First-principles data

DFT-HSE06 predicts that orthorhombic CuMo (No. 38) (same cell size and shape as MoAg) has a density of states within about 0.2 eV of the Fermi level of 0.483 states/eV per atom.

DFT (LDA) predicts that AgMnCdAlO4 (I-4) has a net magnetic moment of 0.61 μB per atom.

EAM (force field) predicts that trigonal Al3CuW4 (No. 156) has a shear modulus (Hill average) of 32.47 GPa, a Young's modulus (Hill average) of 88.15 GPa, an elastic constant C11 of 180.0 GPa, an elastic constant C12 of 106.0 GPa, an elastic constant C13 of 55.43 GPa and an elastic constant C33 of 151.7 GPa.

DFT-PBEsol predicts that ScPb2TaO6 (Amm2) (remark: without LO-TO splitting) has a highest zone-center phonon frequency of 742 cm⁻¹. Experiment gives ScPb2TaO6 (Fm-3m) a highest zone-centre phonon of 823 cm⁻¹ (single crystal, Raman scattering).

DFT-r2SCAN predicts that monoclinic NiCu2SiS3Te (No. 8) has a mean distance from the Ni site to its 4 nearest neighbours of 2.359 Å.

DD-r2SCANH+SOC predicts that monoclinic NiS6F2 (No. 12) has a calculated band gap of 2.98 eV.

r2SCAN+rVV10 predicts that tetragonal Mn3Al2Hf (No. 123) has a density of states within about 0.2 eV of the Fermi level of 0.609 states/eV per atom, a spin polarisation near the Fermi level of -31.19 % and a largest spin moment on one atom of 3.421 μB.

HSE06+BSE predicts that Mg5Zn2O7 (I4/mmm) (at 10 GPa) has a binding energy of the lowest direct exciton of 0.549 eV, an energy of the lowest bright exciton of 5.405 eV and a refractive index at 589 nm with excitons of 1.828.